We ran HSE06 on Se [#152] (biaxial ε∥ = +1%, (0001) plane) and found that its calculated band gap is 1.2 eV. Experimentally, unstrained Se (P3121) has a band gap of 1.8 eV (0 K).
We ran HSE06@PBE on Al3In3PAs5 [#156] (biaxial ε∥ = +3%, (0001) plane) and found that its calculated band gap is 1.2 eV.
We ran HSE06 on KSn2Cl5 [I4/mcm] (at 2 GPa) and found that its calculated band gap is 3.7 eV.
When Ba3ZrNbSnO9 [Amm2] is calculated with TPSS, the calculated band gap is 0.0 eV.
We ran PBE on Bi2Au3PS6 [#164] and found that its calculated band gap is 0.0 eV.
We ran HSE03 on ZrHf3O8 [#115] (under 12 GPa) and found that its calculated band gap is 5.7 eV.
When Al4CuTi [#67] is calculated with PBE, the calculated band gap is 0.0 eV.
When AlB2N3 [#36] (under 16 GPa) is calculated with GW (G0W0 from PBEsol), the calculated band gap is 5.9 eV.
When LiSbS2 [#166] (ε_[11-20] = +2%, uniaxial) is calculated with PBE0@PBE, the calculated band gap is 1.9 eV.
We ran PBE0 on V2Zn3O8 [#64] and found that its calculated band gap is 5.0 eV. Experiment gives V2Zn3O8 (Cmce) a band gap of 2.96 eV (powder, UV-vis absorption edge with integrating sphere).
When LiNbO3-type MgSiO3 is calculated with PBE0@PBE, the calculated band gap is 7.7 eV. Experimentally, MgSiO3 (enstatite, Pbca) has a band gap of 8.8 eV (300 K, normal-incidence specular reflectance).
We ran revPBE on wurtzite ZnTe [#186] and found that its calculated band gap is 1.5 eV. When ZnTe (P63mc) is measured, the band gap is 2.3 eV (nanostructure, micro-photoluminescence of single nanowires at room temperature).
We ran PBEsol on WFe2B4 [Immm] and found that its calculated band gap is 0.0 eV.
We ran LDA on alpha-quartz SiO2 [P3121] and found that its calculated band gap is 5.8 eV. Measurements on it find a band gap of 9.0 eV (quartz, approximate).
When AlInAsP [#25] (biaxial ε∥ = -3%, (001) plane) is calculated with PBE0, the calculated band gap is 2.2 eV.
When TiTaSiGe [Pmmm] (+1% biaxial strain in the (001) plane) is calculated with PBEsol, the calculated band gap is 0.0 eV.
When PdK2C2 [#164] is calculated with rSCAN, the calculated band gap is 1.5 eV. In experiments on it, the optical gap is 2.55 eV (at the absorption edge's inflection point, at an unstated temperature, by diffuse reflectance, on a powder).
When KF [Fm-3m] (+0.5% uniaxial strain along [111]) is calculated with GW (G0W0 from LDA), the calculated band gap is 10.2 eV. Experimentally, unstrained KF (NaCl structure, Fm-3m) has a band gap of 11.0 eV (approximate value).
We ran HSE06 on Mn2AgLiO4 [#10] (ferromagnetic configuration) and found that its calculated band gap is 1.9 eV.
We ran PBE on MoZrK2O6 [#123] (under 2 GPa) and found that its calculated band gap is 0.0 eV.
We ran PBEsol on Hf2SrBaO6 [#123] (ε_[001] = -2.4%, uniaxial) and found that its calculated band gap is 3.5 eV.
When 8H-ZnS (under 6 GPa) is calculated with HSE06@PBE, the calculated band gap is 3.8 eV. Measurements on ZnS (8H, P63mc) at ambient pressure find a band gap of 3.83 eV.
We ran PBE+D3(BJ) on Cd4S3Se [#160] (biaxial ε∥ = +2%, (0001) plane) and found that its calculated band gap is 0.6 eV.
We ran r2SCAN on Zr2Hf2S3Se5 [#156] (biaxial ε∥ = +3%, (0001) plane) and found that its calculated band gap is 0.7 eV.